With DFT (LDA), we obtain for a (010)-oriented orthorhombic TiCoSi₄ surface (#38) (film thickness 3.5 Å) a DOS within ~0.2 eV of E_F of 0.758 states/eV per atom.
Calculations on a (010)-oriented thenardite-type silver sulfate surface (film thickness 5.7 Å) with MACE-MPA-0 (machine-learned potential) yield an E_surf of 0.20 J/m².
Calculations on cubic LiGaC (#216) with HSE06@PBE yield a calculated energy band gap of 1.67 eV.
Calculations on monoclinic ordered Mo₀.₂₅W₀.₇₅Te₂ (#6) with PBE+D3(BJ) yield a DOS within ~0.4 eV of E_F of 0.310 states/eV per atom.
Calculations on a sheet of Sb2Se2Te (R-3m) (2 layers) with PBE+D3 yield an electron affinity χ of 4.75 eV.
With DFT (PBEsol), we obtain for a (112̄0)-oriented trigonal ordered In₀.₂₅Al₀.₇₅N surface (#156) (film thickness 6.4 Å) an electron affinity χ of 4.00 eV.
With PBE+D3(BJ), we obtain for Cl substituting for S (next to 3 Mo) in TaMoS4 (P-6m2) (1 in 16) a lattice parameter a of 3.228 Å, a lattice constant c of 11.89 Å, a ⟨d⟩ from the doped site to its 3 NNs of 2.481 Å and a relative change in mean atomic volume of -0.877 %.
With DFT (PBEsol), we obtain for a (100)-oriented orthorhombic Ga₃NAs₂ surface (#44) (film thickness 5.6 Å) an E_vac − E_VBM of 5.18 eV.
As measured, Cu2ZnSiSe4 (wurtz-stannite, Pmn21) has a band gap of 2.2 eV (indirect, E parallel to c, extrapolated to 0 K). Calculations on tetragonal copper zinc silicon selenide (#82) with HSEsol yield a calculated energy band gap of 1.67 eV.
Calculations on hexagonal cobalt aluminide (#194) with DFT (PBE) yield a DOS within ~0.4 eV of E_F of 0.855 states/eV per atom, a spin polarization around the Fermi energy of -26.65 % and a highest spin moment of any atom of 0.603 Bohr magnetons.
With DFT (PBEsol), we obtain for trigonal In₃Ga₂AlN₆ (#156) a calculated energy band gap of 0.24 eV.
Calculations on a neutral germanium-on-tin antisite defect (GeSn) in tetragonal ordered Sn₀.₅Ge₀.₅O (#129) (32-atom supercell, referenced to the pure elements) with DFT (PBEsol) (remark: doubtful: it includes the strain energy of another functional's geometry) yield a formation energy of 0.47 eV.
When GeO2 (rutile, P42/mnm) is measured, the band gap is 4.68 eV (10 K, optical absorption). With DFT (PBEsol), we obtain for α-cristobalite GeO2 (P41212) a calculated direct band gap of 3.389 eV.
Calculations on a (001)-oriented orthorhombic Ta₂VC₃ surface (#71) (film thickness 18.6 Å) with vdW-DF2 yield a workfunction of 4.04 eV.
With DFT (r2SCAN), we obtain for the (001) surface of beta-tin Si (I41/amd) (10.6 Å film) (remark: doubtful) a DOS within ~0.2 eV of E_F of 0.320 states/eV per atom.
Calculations on rhombohedral CdZn₄S₄Te (#160) with Stillinger-Weber (force field) yield a bulk elastic modulus of 96 GPa.
Calculations on gallium incorporated on the germanium sublattice (GaGe) (next to 6 Ag and 3 Sc) in trigonal ScAgGe (#157) (1/18 substitution) with r2SCAN+D3(BJ)-ATM (remark: doubtful: it includes the strain energy of another functional's geometry) yield a ΔE_sub of 0.09 eV.
With DFT (r2SCAN), we obtain for trigonal BaCd₂CTe (#156) a calculated direct band gap of 0.231 eV.
Calculations on cubic ordered Ba₀.₇₅Sr₀.₂₅F₂ (#221) with PET-MAD-S 1.6+D3(BJ) (machine-learned potential) yield an enthalpy of formation of -4.26 eV atom⁻¹.
With DFT (LDA), we obtain for tin incorporated on the indium sublattice (SnIn) (next to 1 As and 3 Sb) in triclinic In₂AlGaSb₃As (#1) (1/8 substitution) (remark: doubtful: it includes the strain energy of another functional's geometry) a ΔE_sub of 0.71 eV.
Calculations on the (010) surface of ScAlN2 (Pna21) (3.4 Å film) with r2SCAN+rVV10 yield an E_surf of 1.89 J/m².
With DFT (PBE), we obtain for a (111)-cut slab of niobium (ca. 8 Å thick) a workfunction of 3.78 eV.
Calculations on a (112̄0)-oriented trigonal GaAlNAs surface (#156) (film thickness 3.6 Å) with PET-OMat-S (machine-learned potential) yield an E_surf of 0.07 J/m².
With DFT (r2SCAN), we obtain for the (11-20) surface of Ga2AlAs2Sb (P3m1) (8.3 Å film) (remark: doubtful: it includes the strain energy of another functional's geometry) an E_surf of 0.64 J/m².
With rSCAN, we obtain for a sheet of r-BN (R3m) (3 layers) (remark: doubtful) an E_vac − E_VBM of 5.91 eV.
Calculations on a two-dimensional crystal of ordered In₀.₅Al₀.₅Se with hybrid DFT (HSE06) yield a calculated energy band gap of 2.48 eV.
With DFT (PBE), we obtain for a (110)-oriented tetragonal MoCu₂Al surface (#123) (film thickness 5.9 Å) a DOS within ~0.2 eV of E_F of 0.694 states/eV per atom.
With DFT (PBE), we obtain for monoclinic Lu₂AlGaO₆ (#8) (remark: doubtful) a hole effective mass (harmonic mean over directions) of 1.290 m0.
Calculations on the (010) surface of Sc2TiSiO7 (Cm) (13.0 Å film) with WC (remark: doubtful: it includes the strain energy of another functional's geometry) yield an E_surf of 1.25 J/m².
Calculations on a neutral Ge vacancy in A15 Nb3Ge (Pm-3n) (32-atom cell) with DFT (PBEsol) yield a mean radial displacement of the defect's first coordination shell (positive outward) of 0.021 Å and a maximum host-atom displacement Δr_max of 0.025 Å.
With DFT (PBE), we obtain for cubic ordered PbTe₀.₇₅S₀.₂₅ (#221) (remark: doubtful: the cell and its end members may not have kept one structure) a mixing enthalpy with respect to Fm3̄m PbS and Fm3̄m PbTe of 58.63 meV/atom.
With DFT (PBEsol), we obtain for zinc incorporated on the silicon sublattice (ZnSi) (site 2 of 2) in trigonal palladium silicide (#157) (1/9 substitution) (remark: doubtful) a ΔE_sub of 1.53 eV.